Fe4BiAs [Imma] by PBEsol -> average volume per atom 15.0 Å3/atom
ordered NaIn0.5Ga0.5H2 [Amm2, No. 38] by PBEsol -> average volume per atom 15.8 Å3/atom
InSb [Cmcm], +1.2% biaxial strain in the (010) plane by r2SCAN-L -> average volume per atom 29.5 Å3/atom; vs experiment: unstrained InSb (F-43m): volume = 33.85 Å³/atom (diffraction)
Ga2Ru2LaC [P4/mmm, No. 123] by PBEsol -> average volume per atom 15.7 Å3/atom
Ca4S3Se [Pm-3m] by PET-MAD-S 1.6+D3(BJ) (machine-learned potential) -> average volume per atom 23.5 Å3/atom
ordered Mg0.5Zn0.5O [P4/mmm, No. 123], +0.5% [110] uniaxial strain by PET-OMAD-S (machine-learned potential) -> average volume per atom 9.6 Å3/atom
GaCa2Sr [P4mm, No. 99] by HSE06 -> average volume per atom 36.4 Å3/atom
NbZrCN [Pmma, No. 51] by PBEsol -> average volume per atom 11.4 Å3/atom
HgZnSn2As4 [I-4] by r²SCAN -> average volume per atom 26.8 Å3/atom
Zn2AuRh3 [P4/mmm, No. 123] by HSE06 -> average volume per atom 14.2 Å3/atom
LiGeNO [Pmmn] by BLYP -> average volume per atom 9.7 Å3/atom
Sn2SiGe2 [R3m], at 4 GPa by HISS -> average volume per atom 25.0 Å3/atom
ordered BeCd0.5Hg0.5Se2 [I-4, No. 82] by HSE06 -> average volume per atom 22.2 Å3/atom
gallium arsenide (GaAs) [P4_2/mnm, No. 136], (001) biaxial strain, ε = +3.6% by LDA -> average volume per atom 24.8 Å3/atom; vs experiment: unstrained GaAs (F-43m): volume = 22.59 Å³/atom (diffraction)
Ba2Se2S [Cmc2_1, No. 36] by r²SCAN -> average volume per atom 32.1 Å3/atom
ordered Sr0.5Ca0.5Br [R-3m, No. 166] by LDA -> average volume per atom 34.2 Å3/atom
GaAg2BO4 [I-4, No. 82], (001) biaxial strain, ε = +0.75% by MACE-MPA-0+D3(BJ) (machine-learned potential) -> average volume per atom 11.4 Å3/atom
scheelite lutetium niobate by r²SCAN -> average volume per atom 11.9 Å3/atom
ordered In0.5Al0.5P0.25Sb0.75 [R3m, No. 160] by MACE-MPA-0 (machine-learned potential) -> average volume per atom 30.3 Å3/atom
gallium niobate (GaNbO4) [F-43m, No. 216] by WC -> average volume per atom 25.0 Å3/atom; vs experiment: GaNbO4 (C2): volume = 12.59 Å³/atom (diffraction)
NaBiS2 [I41/amd] by PET-OMat-S (machine-learned potential) -> average volume per atom 24.8 Å3/atom
Pt2TiS2Se4 [P3m1, No. 156] by r2SCAN+D3(BJ)-ATM -> average volume per atom 21.1 Å3/atom
SnIn4Sb [P4/mmm, No. 123] by PBEsol -> average volume per atom 26.0 Å3/atom
ordered Sn0.5Ge0.5O2 [Cmmm, No. 65], (001) biaxial strain, ε = -1.5% by PBEsol -> average volume per atom 10.6 Å3/atom